crystal, space group, system, method, remark, result, measured
Ti4TaV3Mn2, Amm2, +1% uniaxial strain along [100], r2SCAN, -, first-shell V bond distance (max.) 3.292 Å; mean transverse strain ε_trans -0.329 %, -
La2PtSn3, Imm2, -, BLYP, -, density of states within about 0.2 eV of the Fermi energy 0.519 states/eV per atom, -
InAl3Sb4, R3m, on the lattice of GaAl3Sb4, HSE06, -, calculated band gap 1.39 eV, -
CaMg5As4, P-3m1, -, PBEsol, -, elastic tensor component C13 28.73 GPa; elastic tensor component C33 91.05 GPa; elastic tensor component C44 32.59 GPa; Poisson's ratio (Voigt–Reuss–Hill average) 0.264; longitudinal wave speed cL in a polycrystal 5.255 km s⁻¹; transverse sound velocity vt of the polycrystalline aggregate 2.977 km s⁻¹, -
barium fluoride, P-62m, -, HSE06+BSE, -, electron–hole binding energy of the lowest direct excitonic state 1.151 eV; E_opt (first bright exciton) 7.265 eV; refractive index at 589 nm including excitonic effects 1.663, BaF2 (Fm-3m): refractive index 1.48
Ba2Er2O5, C2/m, +1.5% biaxial strain in the (010) plane, PBEsol, -, maximum atom-resolved spin moment 2.861 μB; strain energy 2.580 meV/atom; mean in-plane stress (negative in compression) 1.624 GPa, -
Ba4Cu, Pm-3m, -, PBEsol, -, density of states within about 0.2 eV of the Fermi energy 1.181 states/eV per atom; Hill shear modulus 7.58 GPa; E_Hill 19.09 GPa; elastic tensor component C11 23.20 GPa; elastic tensor component C12 8.20 GPa; elastic tensor component C44 7.63 GPa, -
KZrAsO5, C2/c, -, PBEsol, -, volume per atom 14.5 Å³/atom, -
calcium telluride, P6_3/mmc, +1.5% uniaxial strain along [1-100], r2SCAN, without LO-TO splitting, highest phonon wavenumber at q = 0 (without LO–TO splitting) 250 cm⁻¹, -
Ba2SrW2O9, R-3m, -, LDA, doubtful: the cell and its end members may not have kept one structure, "energy of mixing ΔE_mix (reference states: Ba3W2O9 and Sr3W2O9, both in space group R-3m) -4.054 meV/atom", -
In7P3AsSb3, R3m, -, PET-MAD-S 1.6+D3(BJ) (machine-learned potential), without LO-TO splitting, highest phonon wavenumber at q = 0 (without LO–TO splitting) 328 cm⁻¹, -
Sr5CaMg2Ag4, I4/mmm, -, rev-vdW-DF2, -, volume per atom 31.1 Å³/atom, -
Ag2BrI, P4_2cm, -, LC-ωPBE, -, calculated band gap 7.78 eV, -
InAl2Sb3, Pmn21, -, r2SCAN, -, incompressibility 52 GPa, -
rhombohedral LN, R3c, -1% biaxial strain in the (11-20) plane, N12, -, strain energy 1.979 meV/atom; mean in-plane stress (negative in compression) -2.555 GPa, -
Ca4AsSbO, I4mm, +1.6% biaxial strain in the (100) plane, r2SCAN, -, lowest q = 0 optical phonon frequency ν_opt (minus sign if imaginary) 87.67 cm⁻¹, -
MoAgZn2, P4/mmm, -, mBEEF, -, volume per atom 15.1 Å³/atom, -
Ga4TeSe2S, Pm, -, r2SCAN+D3(BJ), -, calculated band gap 1.24 eV, -
Hf2N2Se, Immm, -, TPSS, doubtful: it includes the strain energy of another functional's geometry, ΔHf -1.67 eV atom⁻¹, -
SrSn2Te3, P-3m1, -, r2SCAN, -, ΔHf -0.81 eV atom⁻¹, -
BaPbTi2O6, Pmm2, -, LAK, doubtful: it includes the strain energy of another functional's geometry, ΔHf -3.04 eV atom⁻¹, -
magnesium metasilicate, R32, at 2 GPa, PBEsol, without LO-TO splitting, highest phonon wavenumber at q = 0 (without LO–TO splitting) 823 cm⁻¹, "MgSiO3 (R-3) at ambient pressure: highest zone-centre phonon 802 cm⁻¹ (powder, 293 K, Raman spectroscopy)"
HfNb2VN4, P3m1, -, HSE12+SOC, -, calculated band gap 0.00 eV, -
Hg2Mg2Se3Te, P-4m2, -, LDA, -, lowest q = 0 optical phonon frequency ν_opt (minus sign if imaginary) 17.96 cm⁻¹, -